HgSe₂Zn [R3m, No. 160], ε_biax = -2% in the (0001) plane; PET-OMat-S (machine-learned potential); lowest optical phonon frequency at Γ (imaginary shown as negative) 32.87 cm-1
Cd₃Cu₅ [Pmm2, No. 25]; PET-MAD-S 1.6 (machine-learned potential); Voigt–Reuss–Hill shear modulus 26.98 GPa; Hill-averaged Young's modulus 74.05 GPa
rock-salt zirconium(III) nitride [Fm-3m, No. 225], P = 10 GPa; CHGNet 0.3.0 (machine-learned potential); bulk modulus 260 GPa [measured: ZrN (Fm-3m) at ambient pressure: bulk modulus = 248 GPa]
InN₂Sc [C2/m, No. 12]; PET-OMAD-S (machine-learned potential); V/N 12 A^3/atom
AsIO₂Th₂ [P4mm, No. 99]; MACE-MPA-0 (machine-learned potential); V/N 21 A^3/atom
monoclinic AlGaO₃; GGA-PBEsol; average electron effective mass 0.31 m0
Al₂GaN₄Y [Cm, No. 8]; MACE-MPA-0 (machine-learned potential); Voigt–Reuss–Hill shear modulus 55.79 GPa; Hill-averaged Young's modulus 148.8 GPa; Poisson's ratio νH in the Hill approximation 0.334; polycrystalline longitudinal sound velocity 7.158 km/s; transverse acoustic velocity vT in polycrystalline form 3.574 km/s; Debye characteristic temperature from elastic data 510.8 K
BaHfZn₂ [P4/mmm, No. 123], +2% [110] uniaxial strain, lateral dimensions fixed; GGA-PBEsol; avg. NN distance rNN 2.963 Å; minimum first-shell coordination distance d_min of Hf 2.804 Å; largest Hf–ligand distance in the first coordination shell 2.846 Å
ZnO [P63mc]; GGA-PBE; volumetric mass density 5.449 g/cm^3; avg. NN distance rNN 2.004 Å; cell length a 3.276 Å; lattice constant c 21.35 Å; ⟨dNN⟩ (O site, 4-fold coordination) 2.004 Å [measured: ZnO (hexagonal, P63mc): density = 5.66 g/cm³]
Cd₂HgS₄Zn [P3m1, No. 156], ordered P3m1 structure with 10% unlike-atom pairs; Stillinger-Weber (force field); V/N 24 A^3/atom
AsGaIn₂P₂ [Imm2, No. 44]; GGA-PBEsol (remark: without LO-TO splitting); highest phonon wavenumber at q = 0 (without LO–TO splitting) 332 cm-1
B₂GaN₂P [Cm, No. 8]; GGA-PBEsol; average electron effective mass 0.67 m0
PdPt3Si4 [Amm2], +2% uniaxial strain along [010]; GGA-PBE; D(E) averaged from about 0.2 eV below to about 0.2 eV above EF 0.143 states/eV per atom
Ag2CO3 [P21/m], +3.6% shear strain between [100] and [010]; PBE+D3; average electron effective mass 0.74 m0
Co₂PtRuSi₄ [Pm, No. 6]; LDA; enthalpy of formation -0.7 eV per atom
SiTh₂ [I4/mcm, No. 140]; PET-MAD-S 1.6 (machine-learned potential); V/N 26 A^3/atom
lead tungsten oxide [I4₁/amd, No. 141]; PET-MAD-S 1.6 (machine-learned potential); Voigt–Reuss–Hill shear modulus 17.23 GPa; Hill-averaged Young's modulus 47.71 GPa; single-crystal elastic constant C11 113.3 GPa; single-crystal elastic constant C12 35.54 GPa; single-crystal elastic constant C13 46.05 GPa; single-crystal elastic constant C33 142.6 GPa
Cu₂LiNi [P4/mmm, No. 123]; PET-OMat-S (machine-learned potential) (remark: without LO-TO splitting); highest phonon wavenumber at q = 0 (without LO–TO splitting) 435 cm-1
Bi₂O₆ScY [R3, No. 146]; MACE-MPA-0 (machine-learned potential); V/N 15 A^3/atom
ferberite (FeWO4) [P2/c]; MACE-MPA-0 (machine-learned potential); V/N 12 A^3/atom [measured: volume = 11.13 Å³/atom (diffraction)]
chalcopyrite CuGaSe2 [I-42d]; r²SCAN; V/N 22 A^3/atom [measured: volume = 21.76 Å³/atom (293 K, diffraction)]
delafossite copper tantalum nitride, ε_biax = -1.2% in the (0001) plane; r²SCAN; cell length a 3.105 Å; lattice constant c 17.54 Å; volumetric mass density 9.271 g/cm^3; avg. NN distance rNN 1.911 Å; minimum first-shell coordination distance d_min of N 1.851 Å; largest N–ligand distance in the first coordination shell 1.851 Å [measured: unstrained CuTaN2 (R-3m): a = 3.136, c = 17.438 Å (293 K, diffraction)]
AlC₂MoTi₂ [P6₃mc, No. 186], ε_biax = -3% in the (11-20) plane; GGA-PBE; V/N 12 A^3/atom
GeO₄Sn [I4₁md, No. 109]; rigid-ion Morse (force field); V/N 11 A^3/atom